Compound & Space group & Case & Method & V/N [Å^3/atom] & lab value \\
\hline
C4H9N7 & P21/m & at p = 4 GPa & r2SCAN+D3(BJ) & 7.5 & C4H9N7 (P21/m) at ambient pressure: volume = 9.42 Å³/atom (273 K, diffraction) \\
Ta4Mo3Ir & Pmmm & - & r2SCAN+SOC & 16.5 & - \\
Ti3Pd3Si2Ge & P-6 & - & PBEsol & 14.7 & - \\
ordered In0.75Al0.25Sb0.25P0.5As0.25 & Ima2 & +2% equibiaxial strain in (001) & CHGNet 0.3.0 (machine-learned potential) & 27.5 & - \\